Calculated properties

AlN (space group F-43m), +3% biaxial strain in the (001) plane
functional: WC
calculated lowest direct bandgap: 3.674 eV
measured: AlN (F-43m): smallest direct gap 5.93 eV (film, spectroscopic ellipsometry)